DFT results

Within TM, AuSnSb (C2) (remark: doubtful: it relaxed to a cell whose proportions differ from the given one's by over 8%) is found to have a mean density of states in a window of roughly ±0.2 eV centred on E_F of 0.345 states/eV per atom.
Within DFT-PBEsol, MnSe (P63mc) (remark: not the ground state) is found to have a volume of 24.9 Å³ per atom. Experimentally, it has a volume of 24.70 Å³/atom (diffraction).
Within TM, Co3Ag4Cu5 (P3m1, #156) is found to have a net magnetic moment μ of 0.43 μ_B/atom.
Within DFT-PBEsol, NiO (R3m, #160) is found to have a net magnetic moment μ of 0.84 μ_B/atom.
Within PBEsol+D3, BaMgAsH (P4/nmm, #129) (remark: without LO-TO splitting) is found to have a maximum zone-center phonon frequency (no LO-TO splitting) of 829 cm⁻¹.
pyrite-type SiO2 (Pa-3) was studied in rSCAN, where its theoretical lowest direct band-gap energy E_dir equals 5.270 eV. As measured, SiO2 (P42/mnm) has an optical gap of 8.75 eV (single crystal, 290 K, optical absorption threshold).
Within MACE-MPA-0 (machine-learned potential), Eu2O2Te (P-3m1) is found to have a bulk modulus K of 61 GPa.
Within PET-OMAD-S (machine-learned potential), HgCdZnSe3 (Imm2, #44) is found to have a bulk modulus K of 54 GPa.
MgCu2SiS4 (Pmn21) (+1% biaxial strain in the (001) plane) was studied in DFT-HSE06, where its volume equals 19.2 Å³ per atom. Measurements on unstrained MgCu2SiS4 (Pmn21) find a volume of 18.83 Å³/atom (293 K, diffraction).
ordered RuAs1.5P0.5 (Pm, #6) (+1.2% biaxial strain parallel to (001)) was studied in PET-OMAD-S (machine-learned potential), where its strain energy equals 4.527 meV atom⁻¹ and its avg. in-plane stress (+ = tension) equals 3.728 GPa.
W2VO6 (P42/mnm) was studied in DFT-PBEsol (remark: doubtful), where its volume equals 10.6 Å³ per atom.
Ag2HgSiS3Te (Cm, #8) (+2% biaxial strain parallel to (010)) was studied in DFT-HSE06, where its volume equals 25.1 Å³ per atom.
Within DFT-r2SCAN, TeSeO4 (Ima2, #46) (-1.5% biaxial strain parallel to (100)) is found to have a maximum first-shell bond length around tellurium of 2.225 angstrom and a (100) out-of-plane strain of 0.143 %.
TaRu3 (Pm-3m, #221) (in the VRu3 lattice) was studied in PBEsol+SOC, where its c44 equals 248.4 GPa, its Poisson's ratio (Voigt–Reuss–Hill average) equals 0.308, its longitudinal sound speed in the polycrystalline material equals 6.652 km/s, its v_t (polycrystal) equals 3.501 km/s and its θ_D^el equals 492.3 K.
Within DFT-r2SCAN, TiCu2Ga5 (I4/mmm, #139) (-1% biaxial strain parallel to (001)) is found to have an a-axis length of 3.796 angstrom, a cell parameter along the c axis of 15.78 angstrom, a mass density of 7.646 g/cm³, an average nearest-neighbour interatomic distance of 2.609 angstrom, a minimum first-shell distance around Cu of 2.584 angstrom and a maximum first-shell bond length around copper of 2.687 angstrom.
Within DFT-r2SCAN, Pt3Ag2Cu2 (I4mm) is found to have a volume of 14.7 Å³ per atom.